L12 Ag3In by r2SCAN+D3(BJ) → volume 18.0 Å^3/atom [observed: volume 17.79 Å³/atom (diffraction)]
LuIn3 (Pm-3m) by GGA-PBEsol → volume 23.2 Å^3/atom [observed: volume 23.59 Å³/atom (diffraction)]
zinc blende GaP (F-43m), +2.4% biaxial strain in the (001) plane by GFN1-xTB (tight binding) → volume 23.1 Å^3/atom [observed: unstrained GaP (F-43m): volume 20.24 Å³/atom (diffraction)]
ordered Sc0.5Al0.5N (R3m) by PET-MAD-S 1.6 (machine-learned potential) → volume 12.4 Å^3/atom
WNbC (R3m) by GGA-PBE → volume 13.4 Å^3/atom
ZrSiC2 (R3m) by GGA-PBEsol → volume 13.1 Å^3/atom
WMoBSi (P3m1) by PET-MAD-S 1.6 (machine-learned potential) → volume 13.0 Å^3/atom
rock salt PbSe by GGA-PBEsol → volume 28.4 Å^3/atom [observed: volume 28.67 Å³/atom (298 K, diffraction)]